First-principles data

Cr6GaPb (Pm-3) / PET-OMat-S (machine-learned potential) / modulus of rigidity (Hill average): 66.95 GPa / E_Hill: 176.2 GPa / elastic constant C11: 275.3 GPa / elastic constant C12: 101.3 GPa / elastic constant C44: 56.13 GPa / ν (Hill average): 0.316
ordered Ta0.5Nb0.5Ir (P4/mmm), under biaxial strain of +1.6% in the (001) plane / r2SCAN / cell volume per atom: 16 Å³/atom
rutile-type silica / PBE0@PBE / theoretical band gap: 7.9 eV; vs measured: optical gap = 8.75 eV (single crystal, 290 K, optical absorption threshold)
ordered Hf0.25Zr0.25Ti0.5O2 (P422), uniaxial strain ε = -4.5% along [110] / PBEsol / cell volume per atom: 10 Å³/atom
CaAgGe (P-62m), under biaxial strain of +0.5% in the (0001) plane / PBEsol / cell volume per atom: 21 Å³/atom
Hf2IrAgSn2 (R3m), uniaxial strain ε = -1.6% along [1-100] / LDA (remark: doubtful) / conduction-band effective mass: 0.45 mₑ
MnSn2 (manganese distannide) (I4/mcm) / PBEsol / a-axis lattice constant: 6.506 Å / cell parameter along the c axis: 5.318 Å / volumetric mass density: 8.627 g cm⁻³ / average nearest-neighbour interatomic distance: 2.734 Å; vs measured: a = 6.66, c = 5.44 Å (CuAl2 type, X-ray diffraction)
Al (aluminum) (I4_1/amd) / r2SCAN / cell volume per atom: 19 Å³/atom; vs measured: Al (Fm-3m): volume = 16.60 Å³/atom (diffraction)
Ge4Si (Imma), -1% biaxial strain in the (010) plane / PBE / E(ε) − E(0): 2.289 meV/atom / direction-averaged in-plane stress σ_ip (positive for tension): -1.593 GPa
ordered NiGe0.25Si0.75 (R3), under biaxial strain of +1% in the (0001) plane / PBE / cell volume per atom: 12 Å³/atom
WMo (Cmme), +2% biaxial strain in the (010) plane / r2SCAN (remark: without LO-TO splitting) / ω_max(Γ): 242 cm-1
NbW2MoSe8 (Pmm2) / r²SCAN+D3(BJ) / formation energy per atom: -0.7 eV per atom
SnSi2O6 (C222) / r2SCAN / conduction-band effective mass: 0.62 mₑ
ScInN2 (P3m1) / SevenNet-0 (machine-learned potential) / modulus of rigidity (Hill average): 43.26 GPa / E_Hill: 117.3 GPa / elastic constant C11: 210.6 GPa / elastic constant C12: 117.7 GPa / elastic constant C13: 103.5 GPa / elastic constant C33: 163.0 GPa
cristobalite-type boron phosphate / r2SCAN (remark: without LO-TO splitting) / ω_max(Γ): 1128 cm-1
ordered Cd0.5Hg0.5Te (P3m1) / PBEsol / volumetric mass density: 6.887 g cm⁻³ / average nearest-neighbour interatomic distance: 2.810 Å / a-axis lattice constant: 4.590 Å / cell parameter along the c axis: 15.02 Å / ⟨d⟩ from the Te site to its 4 NNs: 2.812 Å
Pb3Ti2SnO9 (Pm) / PBEsol (remark: doubtful) / conduction-band effective mass: 3.35 mₑ
Mg2ZnO3 (I4/mmm), uniaxial strain ε = -1.6% along [100] / rigid-ion Morse (force field) (remark: without LO-TO splitting) / ω_max(Γ): 653 cm-1
hcp Ru (P63/mmc), +1% biaxial strain in the (0001) plane / LDA / density of electronic states g(E) within roughly 0.2 eV on either side of the Fermi level: 0.772 states/eV per atom / ⟨v_F⟩: 6.928 10⁵ m/s
rutile MgF2 (P42/mnm) / GLLB-SC / conduction-band effective mass: 0.61 mₑ
cubic SrSnO3 (Pm-3m) / PBEsol / cell volume per atom: 13 Å³/atom; vs measured: SrSnO3 (Pnma): volume = 13.07 Å³/atom (diffraction)
ordered Sn0.0625Ge0.0625Si0.875 (P-4m2) / GFN1-xTB (tight binding) / minimum optical phonon frequency ω_min at the Γ point (imaginary modes negative): 70.21 cm-1
MoGa2 (P63/mmc) / PW91 / formation energy per atom: 0.3 eV per atom
ordered AlSe0.5S0.5, two-dimensional crystal, +1% in-plane biaxial strain / MACE-MPA-0 (machine-learned potential) (remark: without LO-TO splitting) / ω_max(Γ): 418 cm-1
h-BN (P63/mmc) / r²SCAN+rVV10 / a-axis lattice constant: 2.501 Å / cell parameter along the c axis: 6.532 Å / volumetric mass density: 2.329 g cm⁻³ / average nearest-neighbour interatomic distance: 1.444 Å / shortest B–X distance (X any atom): 1.444 Å; vs measured: a = 2.504, c = 6.66 Å, density = 2.27 g/cm³ (hexagonal, theoretical density)
zinc-blende ZnSe (F-43m), +2% biaxial strain in the (001) plane / HSE06@PBE / theoretical smallest direct gap: 2.186 eV; vs measured: unstrained ZnSe (zincblende, F-43m): band gap = 2.7 eV (298 K)
Sn2GeSeTe2 (P-3m1) / PBE / cell volume per atom: 29 Å³/atom
SnZnO2 (P3m1) / PBEsol (remark: doubtful: the gap is so narrow that the bands may be crossed or inverted) / theoretical smallest direct gap: 0.777 eV
CaSb2TiS6 (R3) / PBEsol+U / direction-averaged hole mass m_h (harmonic mean): 0.546 mₑ
TaNbRu5Co (Immm), uniaxial strain ε = -3% along [100] / PBE / maximum first-shell bond length around tantalum: 2.735 Å / mean transverse normal strain: 0.921 %
W3Fe20C6 (Fm-3m) / PBE / formation energy per atom: 0.0 eV per atom
ordered GeS0.5Te0.5 (Pm), under biaxial strain of +1.6% in the (100) plane / PBE (remark: doubtful) / E(ε) − E(0): 1.815 meV/atom